DFT results

Task: estimate the r2SCAN shifted to the HSE06 gap result for monoclinic Sr₂AgP₂O₈ (#12).
Answer: principal index of refraction at λ = 589 nm with vibration direction 8° from c 1.66, refractive index at 589 nm for light polarized almost perpendicular to the bc plane 1.92 and b-axis refractive index at 589 nm 2.87

Task: estimate the DFT-r2SCAN result for hexagonal CaBaSi (#189).
Answer: average Bader volume per Ba atom 31.3 Å3, average Bader volume per Ca atom 17.7 Å3 and average Bader volume per Si atom 50.6 Å3

Q: What does DFT-r2SCAN give for CaYAgSe3 (C2/m)?
A: The silver 4d occupation number per atom is 9.8, the silver 4d band centre (filled states only, valence band top at zero) is -3.90 eV, the yttrium 4d occupation number per atom is 1.8, the selenium 4p occupation number per atom is 5.0 and the selenium 4p band centre (filled states only, valence band top at zero) is -2.71 eV.

Q: What does DFT-r2SCAN give for BaCuZn2 (Cmcm)?
A: The volume per atom is 22.7 Å3/atom.

Task: estimate the r2SCAN+rVV10 shifted to the HSE06 gap result for AuO (P21/c).
Answer: refractive index at 589 nm normal to the bc plane 2.56, b-axis refractive index at 589 nm 4.82 and real part of the refractive index for E ∥ c at 589 nm 5.51

Task: estimate the r2SCAN+rVV10 result for monoclinic MgRbSbSe₃ (#11).
Answer: electric field gradient Vzz at Rb -2.31 ×10²¹ V/m², rubidium electric field gradient (EFG) asymmetry parameter 0.18, magnitude of CQ(Rb) 7.45 MHz, highest nuclear quadrupole resonance frequency of rubidium 3.74 MHz, electric field gradient Vzz at Mg 0.54 ×10²¹ V/m² and magnesium electric field gradient (EFG) asymmetry parameter 0.06

Q: What does DFT-r2SCAN give for the 99Ru Mössbauer spectrum of Ca2Ni3RuAs4 (P-4m2)?
A: The Ru Mössbauer isomer shift with respect to ruthenium metal is -0.51 mm/s, the ruthenium nuclear quadrupole coupling e²Qq is -0.30 mm/s, the electric field gradient Vzz at Ru is -3.92 ×10²¹ V/m² and the ruthenium electric field gradient (EFG) asymmetry parameter is 0.00.

Q: What does DFT-r2SCAN give for SrCu3Ga2 (Cmcm)?
A: The electric field gradient Vzz at Sr is 3.04 ×10²¹ V/m², the strontium electric field gradient (EFG) asymmetry parameter is 0.66, the magnitude of CQ(Sr) is 22.4 MHz, the highest nuclear quadrupole resonance frequency of strontium is 3.60 MHz, the electric field gradient Vzz at Ga is -3.56 ×10²¹ V/m² and the gallium electric field gradient (EFG) asymmetry parameter is 0.62.

Task: estimate the r2SCAN+U result for tetragonal RuCrO₄ (#109).
Answer: average Bader volume per Cr atom 7.4 Å3, average Bader volume per Ru atom 9.9 Å3 and average Bader volume per O atom 11.1 Å3

Q: What does r2SCAN+rVV10 give for orthorhombic PuAuTlSe₃ (#63)?
A: The unsigned on-site spin magnetic moment (Pu, w/ SOC) is 4.09 μ_B and the total spin magnetic moment with spin-orbit coupling is 3.86 μB per formula unit.

Task: estimate the r2SCAN+rVV10 result for BNH3F3 (Pbca).
Answer: volume per atom 8.7 Å3/atom
When BNH3F3 (Pbca) is measured, the volume is 9.33 Å³/atom (diffraction).

Q: What does DFT-r2SCAN give for K2LaAtO6 (Fm-3m)?
A: The potassium 3p occupation number per atom is 6.0, the potassium 3p band centre (filled states only, valence band top at zero) is -11.66 eV, the lanthanum 5d occupation number per atom is 1.3, the lanthanum 5d band centre (filled states only, valence band top at zero) is -2.48 eV, the lanthanum 4f occupation number per atom is 0.3 and the lanthanum 4f band centre (filled states only, valence band top at zero) is -1.50 eV.

Task: estimate the DFT-r2SCAN result for Ti2VZn (P4/mmm).
Answer: N_3d(EF) of Ti in states/(eV·Ti atom) 0.72, N_3d(EF) of V in states/(eV·V atom) 0.51 and N_3d(EF) of Zn in states/(eV·Zn atom) 0.011

Q: What does DFT-r2SCAN give for rhombohedral Sc₈C₃S₄F (#166)?
A: The NN Sc–C separation is 2.31 Å, the NN Sc–F separation is 2.47 Å and the NN Sc–S separation is 2.51 Å.

Q: What does r2SCAN+U give for NaUSiO5 (C2/c)?
A: The electric field gradient Vzz at Na is -1.68 ×10²¹ V/m², the sodium electric field gradient (EFG) asymmetry parameter is 0.82, the magnitude of CQ(Na) is 4.23 MHz, the highest nuclear quadrupole resonance frequency of sodium is 2.34 MHz, the electric field gradient Vzz at Si is -0.70 ×10²¹ V/m² and the silicon electric field gradient (EFG) asymmetry parameter is 0.60.

Task: estimate the r2SCAN+rVV10 result for K2Cu2HgCl6 (C2/m).
Answer: hull distance 53 meV/atom, E_coh per atom 2.97 eV/atom, mass per unit volume 3.65 g/cm3 and formation energy with SOC -1.261 eV/atom